Computed values

PBE+D3(BJ) run on NbSnSe4 [P2/m] finished: crystallographic density Dx = 6.121 g/cm^3, ⟨dNN⟩ = 2.624 Å, lattice parameter a = 5.840 Å, lattice constant b = 3.621 Å, c lattice constant = 6.769 Å, angle β between the conventional lattice vectors a and c = 91.10 °
DFT-PBE run on Eu3FeO [Pm-3m] finished: crystallographic density Dx = 7.271 g/cm^3, ⟨dNN⟩ = 2.674 Å, lattice parameter a = 4.940 Å, ⟨dNN⟩ (Fe site, 12-fold coordination) = 3.493 Å
DFT-PBE run on MnP-type NiSi finished: crystallographic density Dx = 5.896 g/cm^3, ⟨dNN⟩ = 2.288 Å, lattice parameter a = 5.197 Å, lattice constant b = 3.341 Å, c lattice constant = 5.631 Å, ⟨dNN⟩ (Ni site, 10-fold coordination) = 2.492 Å [observed: density = 5.92 g/cm³, a = 5.15, b = 3.35, c = 5.6 Å (powder, X-ray diffraction, on the paper's own axes)]
DFT-PBEsol run on SnSi2 [P6/mmm] finished: crystallographic density Dx = 4.959 g/cm^3, ⟨dNN⟩ = 2.638 Å, lattice parameter a = 4.173 Å, c lattice constant = 3.883 Å, smallest separation between any tin atom and another atom = 3.094 Å